When Mg3Al2Si3O12 (Ia-3d) is calculated with PBE, the elastic stiffness c33 is 267 GPa, the elastic stiffness c44 is 80.7 GPa and the elastic stiffness c66 is 80.7 GPa. When Mg3Al2Si3O12 (Ia-3d) is measured, the C44 is 90 GPa (pyrope, garnet, single crystal, 298 K). We ran HSE06 on CsLaP$_4$O$_{12}$ (P2$_1$, no. 4) (at the r2SCAN geometry) and found that its calculated bandgap is 7.18 eV. When the Ce-Sn compound CeSn$_3$ (Pm-3m, no. 221) is calculated with vdW-DF-cx, the mean atomic volume is 25.2 Å³ per atom. In the lab, CeSn3 (Pm-3m) shows a volume of 26.14 Å³/atom (diffraction). When CsVO$_3$ (cesium vanadium oxide) (Pbcm, no. 57) is calculated with BEEF-vdW, the a is 5.740 Å, the b-axis lattice constant is 12.775 Å and the c-axis length is 5.871 Å. In the lab, it shows a = 5.393, b = 12.249, c = 5.786 Å (diffraction, on the paper's own axes).